In4GaAs4Sb [I-4m2] / PBEsol (remark: without LO-TO splitting) / top zone-centre optical mode 234 cm^-1
Nb$_2$WTiSi$_4$ [Pmm2] / MACE-MPA-0 (machine-learned potential) (remark: doubtful: it relaxed to a cell whose proportions differ from the given one's by over 8%; without LO-TO splitting) / top zone-centre optical mode 347 cm^-1
LaAuZn$_2$Sn [I4mm] / r2SCAN (remark: without LO-TO splitting) / top zone-centre optical mode 176 cm^-1
niobium monosulfide (NbS) [Pm$\bar{3}$m] / LDA (remark: without LO-TO splitting) / top zone-centre optical mode 410 cm^-1
LaLuV2O8 [I-4m2], on the lattice of LuInV2O8 / PBEsol (remark: without LO-TO splitting) / top zone-centre optical mode 986 cm^-1
Ag3CuIn2 [Pm], +2.25% shear strain between [001] and [010] / r2SCAN (remark: without LO-TO splitting) / top zone-centre optical mode 174 cm^-1
ScGaIn$_2$S$_6$ [Pm], with the lattice vectors of ScGaBi$_2$S$_6$ / PBEsol (remark: without LO-TO splitting) / top zone-centre optical mode 391 cm^-1
Sr$_2$SnI$_6$ [C2/m], +3% equibiaxial strain in (001) / HSE06+D3(BJ) (remark: without LO-TO splitting) / top zone-centre optical mode 145 cm^-1
Co$_2$HfSi$_2$ [I4/mmm] / HSE06 (remark: without LO-TO splitting) / top zone-centre optical mode 534 cm^-1
cadmium stannate (Cd$_2$SnO$_4$) [Pbam], (100) plane strained biaxially by +2.4%, remaining dimensions unchanged / PBEsol (remark: without LO-TO splitting) / top zone-centre optical mode 562 cm^-1
LaAlSeS [Pm], -0.8% equibiaxial strain in (001) / r2SCAN (remark: without LO-TO splitting) / top zone-centre optical mode 328 cm^-1
CrSi2 [Fddd] / PBEsol (remark: without LO-TO splitting) / top zone-centre optical mode 506 cm^-1 [expt.: CrSi2 (P6422): highest zone-centre phonon = 456 cm⁻¹ (single crystal, 295 K, circularly polarised Raman)]
L12 TaIr$_3$ / HISS (remark: without LO-TO splitting) / top zone-centre optical mode 199 cm^-1
Pd$_2$AgZn [P4/mmm] / HSE06 (remark: without LO-TO splitting) / top zone-centre optical mode 207 cm^-1
Al$_3$NPAs [Imm2], at a pressure of 7.5 GPa / r2SCAN (remark: without LO-TO splitting) / top zone-centre optical mode 561 cm^-1
CdAlSbSe [R3m], -1% biaxial strain in the (0001) plane / optB88-vdW (remark: without LO-TO splitting) / top zone-centre optical mode 332 cm^-1
Ti$_2$MoAl [Ama2] / PET-MAD-S 1.6 (machine-learned potential) (remark: without LO-TO splitting) / top zone-centre optical mode 323 cm^-1
BeZn$_3$S$_2$Se$_2$ [Pm] / r2SCAN (remark: without LO-TO splitting) / top zone-centre optical mode 481 cm^-1
K$_2$TlAsCl$_6$ [R3], -0.8% equibiaxial strain in (11$\bar{2}$0) / HSE06 (remark: without LO-TO splitting) / top zone-centre optical mode 260 cm^-1
PH2F3 [Cmcm], at 2 GPa / r2SCAN+D3(BJ) (remark: doubtful: it relaxed to a cell whose proportions differ from the given one's by over 8%; without LO-TO splitting) / top zone-centre optical mode 2691 cm^-1
TaRh$_3$ [P6$_3$/mmc], with the lattice vectors of WRh$_3$ / HSE06 (remark: without LO-TO splitting) / top zone-centre optical mode 286 cm^-1
Pb$_6$S$_5$Se [P$\bar{3}$m1] / LDA (remark: without LO-TO splitting) / top zone-centre optical mode 235 cm^-1
Sc$_2$TiZn [P4/mmm] / MACE-MPA-0 (machine-learned potential) (remark: without LO-TO splitting) / top zone-centre optical mode 205 cm^-1
NaHgSbS$_4$ [I$\bar{4}$] / r2SCAN (remark: without LO-TO splitting) / top zone-centre optical mode 374 cm^-1